{"compound": "monoclinic TiRh₂Al₅", "space_group": "No. 8", "system": "-0.8% uniaxial strain along [001]", "method": "DFT (PBEsol)", "cell volume per atom [Å³ per atom]": 14.7}
{"compound": "rhombohedral Pb₂CdSnTe₄", "space_group": "No. 160", "system": "-0.5% uniaxial strain along [0001]", "method": "HSE06 hybrid DFT", "lattice parameter a [Å]": 4.516, "c-axis length [Å]": 43.65, "theoretical density [g/cc]": 7.469, "strain averaged over the two transverse directions [%]": 0.165}
{"compound": "tetragonal dinickel phosphide", "space_group": "No. 136", "method": "OFR2", "remark": "doubtful: it includes the strain energy of another functional's geometry", "formation energy [eV atom⁻¹]": -0.09, "experiment": "Ni2P (P-62m): formation enthalpy -44 kcal/mol (298 K)"}
{"compound": "orthorhombic MnGe₂SSe₂", "space_group": "No. 44", "method": "SOGGA11", "formation energy [eV atom⁻¹]": -0.32}
{"compound": "Fe2TeSeS2", "space_group": "Pm", "system": "+3% biaxial strain in the (100) plane", "method": "r2SCAN meta-GGA", "cell volume per atom [Å³ per atom]": 17.1}
{"compound": "zircon-type ScVO4", "space_group": "I41/amd", "system": "+3% biaxial strain in the (110) plane", "method": "GLLB-SC", "calculated energy gap [eV]": 4.51, "experiment": "unstrained ScVO4 (I41/amd): optical gap 3.49 eV (77 K, lowest band of the luminescence excitation spectrum)"}
{"compound": "tetragonal ZnRhSi₂", "space_group": "No. 129", "system": "+3% uniaxial strain along [010]", "method": "DFT-LDA", "cell volume per atom [Å³ per atom]": 14.1}
{"compound": "rhombohedral In₆AlP₅Sb₂", "space_group": "No. 160", "system": "-1.2% biaxial strain in the (0001) plane", "method": "MACE-MPA-0+D3(BJ) (machine-learned potential)", "strain energy [meV/atom]": 2.700, "average of the two in-plane principal stresses (tension taken as positive) [GPa]": -1.325}
{"compound": "BP", "space_group": "P42/mnm", "method": "GFN1-xTB (tight binding)", "calculated direct band gap [eV]": 2.404, "experiment": "BP (F-43m): smallest direct gap 4.25 eV (film, photo- and electroreflectance)"}
{"compound": "tetragonal Pd₁₅AgSn₄", "space_group": "No. 123", "method": "PET-OMat-S (machine-learned potential)", "C44 [GPa]": 64.66, "Poisson's ratio (Voigt–Reuss–Hill average)": 0.354, "longitudinal sound velocity vl (polycrystalline) [km/s]": 4.295, "S-wave velocity of the polycrystalline material [km/s]": 2.040, "Debye temperature from elastic constants [K]": 269.1}
{"compound": "tetragonal ordered Hf₀.₅Ti₀.₅PdGe₂", "space_group": "No. 99", "method": "DFT (PBEsol)", "cell volume per atom [Å³ per atom]": 16.0}
{"compound": "triclinic C₁₈H₁₄O₂S₂", "space_group": "No. 2", "system": "at 2 GPa", "method": "r²SCAN+D3(BJ)", "lattice parameter a [Å]": 3.610, "unit-cell parameter b [Å]": 9.599, "c-axis length [Å]": 10.21, "theoretical density [g/cc]": 1.649, "average distance from each atom to its closest neighbor [Å]": 1.164, "shortest center-to-vertex distance in the H coordination polyhedron [Å]": 1.080}
{"compound": "monoclinic MgPb₃Hg₂Te₆", "space_group": "No. 5", "method": "r²SCAN0", "calculated direct band gap [eV]": 2.319}
{"compound": "TaNi6Si", "space_group": "P4/mmm", "method": "r2SCAN meta-GGA", "formation energy [eV atom⁻¹]": -0.36}
{"compound": "Cu2HfSSe2", "space_group": "C2/m", "system": "+1.2% uniaxial strain along [010]", "method": "BEEF-vdW", "cell volume per atom [Å³ per atom]": 21.1}
{"compound": "hexagonal Hf₄CdC₂As", "space_group": "No. 187", "method": "r²SCAN+rVV10", "remark": "doubtful: it includes the strain energy of another functional's geometry", "formation energy [eV atom⁻¹]": -0.91}
{"compound": "Mo3SSe5", "space_group": "Cm", "system": "-1.5% biaxial strain in the (001) plane", "method": "DFT-LDA", "calculated energy gap [eV]": 0.77}
{"compound": "orthorhombic Li₂CaAsP", "space_group": "No. 42", "system": "Fmm2 order", "method": "PET-OMat-S (machine-learned potential)", "G_Hill [GPa]": 25.55, "E_VRH [GPa]": 64.95, "Γ-point frequency of the computational cell's topmost phonon branch [cm-1]": 431.6, "energy per atom referenced to the I4mm atomic arrangement [meV/atom]": -1.496, "Poisson's ratio (Voigt–Reuss–Hill average)": 0.271, "longitudinal sound velocity vl (polycrystalline) [km/s]": 5.278}
{"compound": "tetragonal Sr₂MgAl₇", "space_group": "No. 115", "method": "OFR2", "electronic DOS in a window of about ±0.2 eV centered on the Fermi energy [states/eV per atom]": 0.216}
{"compound": "Hf2TiVO8", "space_group": "Pmm2", "system": "at 1.5 GPa", "method": "DFT (PBEsol)", "cell volume per atom [Å³ per atom]": 12.2}
{"compound": "orthorhombic ordered Ga₀.₆₂₅Al₀.₃₇₅P₀.₁₂₅Sb₀.₈₇₅", "space_group": "No. 25", "method": "HSE06 hybrid DFT", "calculated energy gap [eV]": 0.93}
{"compound": "orthorhombic ordered SnSe₀.₅Te₀.₅", "space_group": "No. 31", "system": "+2.4% uniaxial strain along [100]", "method": "DFT-LDA", "hole conductivity effective mass (directional harmonic mean) [mₑ]": 0.293}
{"compound": "tetragonal Mn₅Fe₄Ni", "space_group": "No. 123", "method": "DFT (PBEsol)", "cell volume per atom [Å³ per atom]": 10.9}
{"compound": "trigonal Hf₂SnS₄Te₂", "space_group": "No. 156", "method": "rev-vdW-DF2", "electronic DOS in a window of about ±0.2 eV centered on the Fermi energy [states/eV per atom]": 0.319}
{"compound": "cubic chlorine", "space_group": "No. 217", "method": "r²SCAN+D3(BJ)", "electron effective mass m* [mₑ]": 1.04}
{"compound": "monoclinic ordered LiInTe₁.₅S₀.₅", "space_group": "No. 5", "method": "PET-OMAD-S (machine-learned potential)", "formation energy [eV atom⁻¹]": -0.66}
{"compound": "monoclinic CaTiP₂O₈", "space_group": "No. 12", "system": "+2.4% biaxial strain in the (100) plane", "method": "CAM-B3LYP", "calculated direct band gap [eV]": 7.238, "median of the energy distribution of optical transitions [eV]": 15.43}
{"compound": "Mo4Ru3Al", "space_group": "Pmmm", "method": "DFT (PBEsol)", "cell volume per atom [Å³ per atom]": 14.6}
{"compound": "tetragonal NaLi₂CrO₄", "space_group": "No. 121", "system": "at 5 GPa", "method": "TASK", "magnetization M [μB per atom]": 0.12}
{"compound": "ScHfTaO6", "space_group": "P-31c", "system": "-2.25% biaxial strain in the (0001) plane", "method": "PET-OMat-S (machine-learned potential)", "cell volume per atom [Å³ per atom]": 12.1}
{"compound": "rhombohedral SrIn₂CdCl₆", "space_group": "No. 146", "method": "PET-OMAD-S (machine-learned potential)", "C44 [GPa]": 8.28, "Poisson's ratio (Voigt–Reuss–Hill average)": 0.383, "longitudinal sound velocity vl (polycrystalline) [km/s]": 2.883, "S-wave velocity of the polycrystalline material [km/s]": 1.257, "Debye temperature from elastic constants [K]": 136.6}
{"compound": "monoclinic ordered Ge₀.₇₅Sn₀.₂₅C", "space_group": "No. 6", "method": "r2SCAN meta-GGA", "mean distance between the Sn site and its first-shell neighbors [Å]": 2.426}